Computed values

delafossite copper aluminum dioxide (space group R-3m, rhombohedral) (8 GPa) was studied in rigid-ion Morse (force field), where its mean atomic volume equals 9 Å3/atom. In the lab, CuAlO2 (R-3m) at ambient pressure shows a volume of 10.04 Å³/atom (diffraction).

Within DFT-LDA, alpha-ditantalum carbide (6 GPa) (remark: doubtful) is found to have a Fermi-surface average of v_F of 4.017 10⁵ m/s.

Within PET-OMAD-S (machine-learned potential), GaBPSb (space group P3m1, trigonal) (biaxial ε_∥ = +1%, (0001) plane) is found to have a mean atomic volume of 19 Å3/atom.

Within DFT-LDA, half-Heusler MgPtSb is found to have an elastic modulus C44 of 41.88 GPa, a polycrystalline Poisson's ratio ν (Hill average) of 0.341, an aggregate compressional wave velocity V_P of 4.147 km s⁻¹, an isotropic aggregate V_S of 2.036 km s⁻¹ and an elastic Debye temperature θ_D of 250.0 K.

SnSi3 (space group P-4m2) (-0.75% biaxial strain in the (001) plane) was studied in r²SCAN, where its E_strained − E_unstrained equals 1.165 meV atom⁻¹ and its mean in-plane normal stress in the tension-positive convention equals -1.092 GPa.

Within PET-OMAD-S (machine-learned potential), B2 RhAl (space group Pm-3m) (at 6 GPa) is found to have an aggregate compressional wave velocity V_P of 6.561 km s⁻¹, an isotropic aggregate V_S of 3.607 km s⁻¹ and an elastic Debye temperature θ_D of 512.9 K.

Within GFN1-xTB (tight binding), ordered Si0.5Sn0.5 (space group Imm2, orthorhombic) is found to have a mean atomic volume of 29 Å3/atom.

ZrSiC2 (space group R3m, rhombohedral) (20 GPa) was studied in GGA-PBEsol (remark: without LO-TO splitting), where its ω_max(Γ) equals 862 1/cm.